Computed values

| Compound | Symmetry | System | Theory | Result | experiment |
|---|---|---|---|---|---|
| RuNiIrAl2 | I4mm | - | PBEsol | density of states N(E) averaged over approximately E_F ± 0.2 eV 0.974 states/eV per atom | - |
| WN (tungsten mononitride) | P63/mmc | - | r2SCAN+rVV10 | density of states N(E) averaged over approximately E_F ± 0.2 eV 0.289 states/eV per atom | - |
| Pt2CuAl | P4/mmm | +1% biaxial strain in the (100) plane | PBE | density of states N(E) averaged over approximately E_F ± 0.2 eV 0.207 states/eV per atom; mean carrier speed at the Fermi energy 5.703 10⁵ m/s; ΔE vs. the undeformed cell 2.350 meV atom⁻¹; mean in-plane stress (negative in compression) 2.655 GPa | - |
| TiMo | Pm-3m | - | PBE | density of states N(E) averaged over approximately E_F ± 0.2 eV 1.776 states/eV per atom; mean carrier speed at the Fermi energy 4.095 10⁵ m/s; ΔE (vs. Pmm2 phase) 53.75 meV atom⁻¹ | - |
| EuScAl8 | C2/m | - | PBEsol | density of states N(E) averaged over approximately E_F ± 0.2 eV 0.524 states/eV per atom; spin polarisation of the electronic states near the Fermi level 14.26 %; largest atomic spin magnetic moment 6.671 μB | - |
| Rh (rhodium) | Fm-3m | - | vdW-DF-cx | density of states N(E) averaged over approximately E_F ± 0.2 eV 1.276 states/eV per atom; mean carrier speed at the Fermi energy 6.194 10⁵ m/s; Voigt–Reuss–Hill shear modulus 171.1 GPa; polycrystalline Young's modulus (Hill) 429.7 GPa; C11 463.0 GPa; C12 208.0 GPa | shear modulus 147 GPa (fcc), Young's modulus 379 GPa (293 K, low reliability), C11 413 GPa (fcc, 300 K), C12 193.5 GPa (single crystal, 300 K) |
| SiZrN2 | P4/mmm | - | r2SCAN | density of states N(E) averaged over approximately E_F ± 0.2 eV 0.400 states/eV per atom; mean carrier speed at the Fermi energy 7.381 10⁵ m/s | - |
| Si3C2Ge | I-4m2 | -1.6% uniaxial strain along [110] | vdW-DF | density of states N(E) averaged over approximately E_F ± 0.2 eV 0.190 states/eV per atom | - |
| Ag5CuSn2 | Pmm2 | [100] axis strained by +1.5%, remaining dimensions unchanged | PBE | density of states N(E) averaged over approximately E_F ± 0.2 eV 0.290 states/eV per atom; ΔE vs. the undeformed cell 1.450 meV atom⁻¹; σ_uniaxial (tensile > 0) 1.711 GPa | - |
| Ir2Si | P63/mmc | pressure: 20 GPa | WC | density of states N(E) averaged over approximately E_F ± 0.2 eV 0.449 states/eV per atom | - |
| TaSnSe4 | - | 2D sheet, under an in-plane biaxial strain of +2% | PBE | density of states N(E) averaged over approximately E_F ± 0.2 eV 0.455 states/eV per atom; ΔE vs. the undeformed cell 6.433 meV atom⁻¹; mean normal membrane stress (tension positive) 1.188 N/m | - |
| Ta3Si5 | P4/mmm | - | r2SCAN+rVV10 | density of states N(E) averaged over approximately E_F ± 0.2 eV 0.735 states/eV per atom | - |
| rock-salt titanium nitride | - | - | MS2 | density of states N(E) averaged over approximately E_F ± 0.2 eV 0.401 states/eV per atom; mean carrier speed at the Fermi energy 7.470 10⁵ m/s | - |
| Hf6GaPb | Pm-3 | - | revPBE | density of states N(E) averaged over approximately E_F ± 0.2 eV 1.039 states/eV per atom | - |
| Cu2SeTe | P-6m2 | - | PBE | density of states N(E) averaged over approximately E_F ± 0.2 eV 0.570 states/eV per atom; mean carrier speed at the Fermi energy 6.164 10⁵ m/s | - |
| PdAuSn6Bi2 | C2 | - | r2SCAN+rVV10 | density of states N(E) averaged over approximately E_F ± 0.2 eV 0.408 states/eV per atom | - |